We ran WC on monoclinic ordered CuIn0.5Al0.5O2 [P2/m, #10] and found that its theoretical minimum direct energy gap is 1.148 eV.

When wilkmanite (Ni3Se4) [C2/m] (+4.5% biaxial strain in the (010) plane) is calculated with BLYP, the D(E) averaged from about 0.2 eV below to about 0.2 eV above E_F is 0.777 states/eV per atom, the E_strained − E_unstrained is 20.30 meV atom⁻¹ and the mean in-plane stress (negative in compression) is 3.166 GPa.

When trigonal MoSnSi [P3212, #153] (biaxially strained by -1% in the (0001) plane) is calculated with MACE-MPA-0 (machine-learned potential), the wavenumber of the lowest-lying optical phonon at the Brillouin zone centre (negative if imaginary) is 75.64 1/cm.

When monoclinic SrC2N2S2 [C2/c, #15] is calculated with GLLB-SC (remark: doubtful), the CBM effective mass is 1.71 m₀.

As measured, unstrained GaN (wurtzite, P63mc) has a static permittivity of 10 (average). We ran GGA-PBEsol on wurtzite GaN [P63mc] (+1.5% biaxial strain in the (0001) plane) and found that its total (electronic + ionic) dielectric constant is 10.8.

When trigonal VW2MoS8 [P3m1, #156] (same cell size and shape as TaW2MoS8) is calculated with TPSS, the magnetization M is 0.07 μ_B/atom.

Measurements on TiO2 (rutile, P42/mnm) at ambient pressure find a density of 4.26 g/cm³ (specific gravity). When rutile titanium(IV) oxide (at a pressure of 10 GPa) is calculated with GGA-PBE, the density is 4.326 g/cc, the average distance from each atom to its closest neighbor is 1.943 Å and the shortest interatomic distance involving Ti is 1.943 Å.

When unstrained GeO2 (rutile, P42/mnm) is measured, the band gap is 4.68 eV (10 K, optical absorption). We ran PBE+D3(BJ) on alpha-cristobalite germanium(IV) oxide [P41212, #92] (biaxially strained by -0.8% in the (110) plane) and found that its theoretical minimum direct energy gap is 3.127 eV.

When orthorhombic CaNiB3O7 [Cmme, #67] is calculated with PBE+U, the volume is 8.9 Å³/atom.

We ran GGA-PBE on hexagonal ordered YIn0.5Ga0.5O3 [P-6m2, #187] (at a pressure of 8 GPa) and found that its theoretical E_g is 2.44 eV.

We ran r2SCAN meta-GGA on SnGe3 [P3m1] and found that its volume is 25.8 Å³/atom.

When monoclinic ZrW2MoN4 [P2/m, #10] is calculated with PET-OMAD-S (machine-learned potential), the formation enthalpy is -0.73 eV per atom.

When TaWS4 [Cm] is calculated with PBE+D3(BJ), the volume is 17.9 Å³/atom.

When ScNi2 [Fd-3m] (-0.5% biaxial strain in the (001) plane) is calculated with PET-OMAD-S (machine-learned potential), the E_strained − E_unstrained is 0.443 meV atom⁻¹ and the mean in-plane stress (negative in compression) is -1.090 GPa.

When InTe (Fm-3m) is measured, the volume is 29.22 Å³/atom (diffraction). When tetragonal indium(II) telluride [I4/mcm, #140] is calculated with r2SCAN meta-GGA, the volume is 33.3 Å³/atom.

When orthorhombic ordered Co2Hf0.5Zr0.5Si2 [Cmmm, #65] is calculated with MACE-MPA-0 (machine-learned potential), the volume is 13.5 Å³/atom.

When trigonal lithium strontium orthosilicate [P3121, #152] (at a pressure of 10 GPa) is calculated with HSE06@PBE, the theoretical E_g is 6.83 eV.

We ran SevenNet-0 (machine-learned potential) on a 2D form of niobium(IV) selenide (remark: without LO-TO splitting) and found that its highest-frequency Γ mode without LO–TO splitting is 270 1/cm.

When W2S3Se [P3m1] (+1% uniaxial strain along [11-20]) is calculated with DFT-LDA, the volume is 17.8 Å³/atom.

In the lab, HCl (Cmc21) shows a volume of 19.77 Å³/atom (diffraction). When tetragonal hydrogen chloride [I4mm, #107] is calculated with PET-MAD-S 1.6+D3(BJ) (machine-learned potential), the volume is 18.4 Å³/atom.

We ran optB86b-vdW on trigonal ordered VS0.5Se1.5 [P3m1, #156] ((0001)-plane biaxial strain: +2%, cell clamped out of plane) and found that its magnetization M is 0.28 μ_B/atom.

We ran SevenNet-l3i5 (machine-learned potential) on rhombohedral ordered Cd0.2Hg0.8S [R3m, #160] (biaxially strained by -1.6% in the (0001) plane) and found that its volume is 26.5 Å³/atom.

We ran optB86b-vdW on cubic Ga4As3N [P-43m, #215] (remark: doubtful) and found that its D(E) averaged from about 0.2 eV below to about 0.2 eV above E_F is 0.093 states/eV per atom.

We ran PBE+D3(BJ) on trigonal VSn4S9Se [P3m1, #156] and found that its cell parameter a is 3.609 Å, its unit cell dimension c is 28.83 Å, its density is 4.562 g/cc, its average distance from each atom to its closest neighbor is 2.545 Å, its shortest V nearest-neighbour distance is 2.402 Å and its largest V–ligand distance in the first coordination shell is 2.577 Å.